Computed values

In the lab, MnSnO3 (R-3) shows a volume of 12.02 Å³/atom (diffraction). PET-OMat-S (machine-learned potential) gives ilmenite-type manganese metastannate (R-3, rhombohedral) a volume of 12.6 Å³/atom.
AM05+SOC predicts that Ru2TaTi (Fm-3m, cubic) (remark: doubtful) has a density of states within about 0.2 eV of the Fermi level of 0.842 states/eV per atom.
PBE+SOC gives ordered CoGa0.5Al0.5 (P4/mmm, tetragonal) a density of states within about 0.2 eV of the Fermi level of 0.535 states/eV per atom and a mean Fermi velocity of 2.502 10⁵ m/s.
hybrid DFT (HSE06) predicts that alpha-CsSnI3 (Pm-3m) (-1% uniaxial strain along [001]) has a theoretical smallest direct gap of 0.787 eV.
Measurements on GaS (P63/mmc) find a volume of 21.57 Å³/atom (diffraction). DFT (LDA) predicts that β-gallium monosulfide has a volume of 20.7 Å³/atom.
DFT-PBE gives Nb2O5 (Pmmn) an energy relative to the I4/mmm structure of -101.8 meV/atom.
PBE+D3(BJ) gives Mo3WS7Se (P3m1, trigonal) a lattice constant a of 3.165 Å, a lattice constant c of 24.37 Å, a density of 6.087 g/cm³, a mean distance to the nearest neighbour of 2.413 Å, a shortest distance from Mo to its first shell of neighbours of 2.394 Å and a longest distance from Mo to its first shell of neighbours of 2.514 Å.
PET-OMat-S (machine-learned potential) gives VCrO3 (R3c, rhombohedral) (under biaxial strain of -0.5% in the (0001) plane) an energy relative to the unstrained cell of 0.536 meV/atom and a mean in-plane stress, positive in tension of -1.624 GPa.
DFT-PBEsol gives Ti2SnZrPb2Sr2O12 (I4mm, tetragonal) (under biaxial strain of -2% in the (110) plane) (remark: doubtful) a hole mass (harmonic mean over directions) of 1.551 m_e.
DFT-PBEsol gives CrBe2 (P6_3/mmc, hexagonal) (remark: doubtful) a theoretical band gap of 0.00 eV.
DFT-PBE gives Fe2RuScO6 (R3, rhombohedral) a formation energy of -1.68 eV/atom.
PET-OMat-S (machine-learned potential) predicts that Pb2Cs2Br5I (Cmmm, orthorhombic) has a bulk modulus of 18 GPa.